Ge$_4$STe$_3$ (Pm)
functional: rev-vdW-DF2
volume: 26.3 Å³/atom

Ti$_2$S (P$\bar{3}$m1)
functional: DFT-PBEsol
volume: 15.7 Å³/atom
measured: Ti2S (Pnnm): volume 14.72 Å³/atom (diffraction)

Mg$_3$ZnO$_4$ (P4/mmm), P = 10 GPa
functional: rigid-ion Morse (force field)
volume: 8.9 Å³/atom

rutile titanium dioxide, uniaxial [001] strain of -2.4%
functional: DFT-PBE
volume: 10.6 Å³/atom
measured: unstrained TiO2 (P42/mnm): volume 10.40 Å³/atom (diffraction)